CuS8Sc5 (#216) / DFT (r2SCAN) / modulus of rigidity (G) 27.9 GPa / modulus of elasticity 75.1 GPa / Poisson's ratio 0.34 / D_calc 3.06 g/cm³ / modulus of hydrostatic compression 79.6 GPa / Ranganathan–Ostoja-Starzewski anisotropy index 0.38
BiGa2OF7 (Imm2) / DFT (r2SCAN) / modulus of rigidity (G) 18.1 GPa / modulus of elasticity 49.9 GPa / Poisson's ratio 0.38 / D_calc 5.30 g/cm³ / modulus of hydrostatic compression 65.2 GPa / Ranganathan–Ostoja-Starzewski anisotropy index 25
Ba2CdH6O16P4 (#14) / DFT (r2SCAN) / modulus of rigidity (G) 25.2 GPa / modulus of elasticity 66.2 GPa / Poisson's ratio 0.32 / D_calc 3.82 g/cm³ / modulus of hydrostatic compression 56.7 GPa / Ranganathan–Ostoja-Starzewski anisotropy index 0.56
CoRu2Sc3 (#123) / DFT (r2SCAN) / modulus of rigidity (G) 58.7 GPa / modulus of elasticity 153 GPa / Poisson's ratio 0.30 / D_calc 6.82 g/cm³ / modulus of hydrostatic compression 130 GPa / Ranganathan–Ostoja-Starzewski anisotropy index 0.37
Mn4SnO8 (C2/m) / r2SCAN+U / modulus of rigidity (G) 52.2 GPa / modulus of elasticity 127 GPa / Poisson's ratio 0.22 / D_calc 4.87 g/cm³ / modulus of hydrostatic compression 56.2 GPa / Ranganathan–Ostoja-Starzewski anisotropy index 2.5
Ca2SiO4 (dicalcium silicate) (#11) / DFT (r2SCAN) / modulus of rigidity (G) 31.7 GPa / modulus of elasticity 84.1 GPa / Poisson's ratio 0.33 / D_calc 3.15 g/cm³ / modulus of hydrostatic compression 74.5 GPa / Ranganathan–Ostoja-Starzewski anisotropy index 3.6; vs experiment: Ca2SiO4 (P21/c): bulk modulus = 103 GPa (powder); Ca2SiO4 (belite): density = 3.28 g/cm³; Ca2SiO4 (phase not stated): Young's modulus = 140 GPa
Sc3PdSe (Cmcm) / DFT (r2SCAN) / modulus of rigidity (G) 36.7 GPa / modulus of elasticity 96.0 GPa / Poisson's ratio 0.31 / D_calc 5.00 g/cm³ / modulus of hydrostatic compression 82.7 GPa / Ranganathan–Ostoja-Starzewski anisotropy index 0.57
O16P5V2 (#13) / r2SCAN+U / modulus of rigidity (G) 38.8 GPa / modulus of elasticity 89.7 GPa / Poisson's ratio 0.16 / D_calc 2.67 g/cm³ / modulus of hydrostatic compression 43.5 GPa / Ranganathan–Ostoja-Starzewski anisotropy index 0.50
Y4SbTe3 (Pm-3m) / r2SCAN+rVV10 / modulus of rigidity (G) 33.3 GPa / modulus of elasticity 86.1 GPa / Poisson's ratio 0.29 / D_calc 6.15 g/cm³ / modulus of hydrostatic compression 68.7 GPa / Ranganathan–Ostoja-Starzewski anisotropy index 3.3
CaTa2O6 (calcium metatantalate) (#62) / DFT (r2SCAN) / modulus of rigidity (G) 85.1 GPa / modulus of elasticity 213 GPa / Poisson's ratio 0.25 / D_calc 7.41 g/cm³ / modulus of hydrostatic compression 140 GPa / Ranganathan–Ostoja-Starzewski anisotropy index 0.54
AgErMg (#189) / DFT (r2SCAN) / modulus of rigidity (G) 19.7 GPa / modulus of elasticity 53.6 GPa / Poisson's ratio 0.36 / D_calc 7.28 g/cm³ / modulus of hydrostatic compression 64.5 GPa / Ranganathan–Ostoja-Starzewski anisotropy index 2.9
Zn2GaAl3 (C2/m) / DFT (r2SCAN) / modulus of rigidity (G) 22.0 GPa / modulus of elasticity 60.8 GPa / Poisson's ratio 0.38 / D_calc 4.96 g/cm³ / modulus of hydrostatic compression 84.3 GPa / Ranganathan–Ostoja-Starzewski anisotropy index 0.18
Sc3Ti4 (P63/m) / DFT (r2SCAN) / modulus of rigidity (G) 36.0 GPa / modulus of elasticity 93.0 GPa / Poisson's ratio 0.29 / D_calc 3.82 g/cm³ / modulus of hydrostatic compression 74.9 GPa / Ranganathan–Ostoja-Starzewski anisotropy index 0.10
AuPd6Zn2 (#136) / DFT (r2SCAN) / modulus of rigidity (G) 43.7 GPa / modulus of elasticity 121 GPa / Poisson's ratio 0.38 / D_calc 12 g/cm³ / modulus of hydrostatic compression 168 GPa / Ranganathan–Ostoja-Starzewski anisotropy index 2.0
C4Mn16Si (#12) / DFT (r2SCAN) / modulus of rigidity (G) 86.2 GPa / modulus of elasticity 205 GPa / Poisson's ratio 0.19 / D_calc 6.66 g/cm³ / modulus of hydrostatic compression 107 GPa / Ranganathan–Ostoja-Starzewski anisotropy index 0.33
As2CV4 (#55) / DFT (r2SCAN) / modulus of rigidity (G) 107 GPa / modulus of elasticity 260 GPa / Poisson's ratio 0.22 / D_calc 6.65 g/cm³ / modulus of hydrostatic compression 150 GPa / Ranganathan–Ostoja-Starzewski anisotropy index 0.33
AuPt2W (#123) / DFT (r2SCAN) / modulus of rigidity (G) 76.0 GPa / modulus of elasticity 206 GPa / Poisson's ratio 0.35 / D_calc 20.1 g/cm³ / modulus of hydrostatic compression 232 GPa / Ranganathan–Ostoja-Starzewski anisotropy index 0.35
C6H8F5NS (#2) / r2SCAN+rVV10 / modulus of rigidity (G) 5.7 GPa / modulus of elasticity 14.9 GPa / Poisson's ratio 0.32 / D_calc 1.80 g/cm³ / modulus of hydrostatic compression 13.6 GPa / Ranganathan–Ostoja-Starzewski anisotropy index 1.9
Fe3IrSi4 (#146) / DFT (r2SCAN) / modulus of rigidity (G) 111 GPa / modulus of elasticity 281 GPa / Poisson's ratio 0.26 / D_calc 8.38 g/cm³ / modulus of hydrostatic compression 195 GPa / Ranganathan–Ostoja-Starzewski anisotropy index 0.18
PdTiZn6 (#38) / DFT (r2SCAN) / modulus of rigidity (G) 39.2 GPa / modulus of elasticity 105 GPa / Poisson's ratio 0.35 / D_calc 7.92 g/cm³ / modulus of hydrostatic compression 113 GPa / Ranganathan–Ostoja-Starzewski anisotropy index 1.9
LiBF4 (P3121) / DFT (r2SCAN) / modulus of rigidity (G) 6.4 GPa / modulus of elasticity 16.2 GPa / Poisson's ratio 0.26 / D_calc 2.13 g/cm³ / modulus of hydrostatic compression 10.7 GPa / Ranganathan–Ostoja-Starzewski anisotropy index 0.54; vs experiment: density = 1.967 g/cm³
Cl4CsRe (#40) / r2SCAN+rVV10 / modulus of rigidity (G) 7.2 GPa / modulus of elasticity 19.0 GPa / Poisson's ratio 0.32 / D_calc 4.42 g/cm³ / modulus of hydrostatic compression 17.8 GPa / Ranganathan–Ostoja-Starzewski anisotropy index 0.14
Mg2Si2Zn (#2) / DFT (r2SCAN) / modulus of rigidity (G) 24.5 GPa / modulus of elasticity 65.6 GPa / Poisson's ratio 0.34 / D_calc 3.17 g/cm³ / modulus of hydrostatic compression 63.9 GPa / Ranganathan–Ostoja-Starzewski anisotropy index 6.8
Co2LaZn (#166) / DFT (r2SCAN) / modulus of rigidity (G) 30.9 GPa / modulus of elasticity 82.6 GPa / Poisson's ratio 0.34 / D_calc 6.97 g/cm³ / modulus of hydrostatic compression 80.2 GPa / Ranganathan–Ostoja-Starzewski anisotropy index 2.3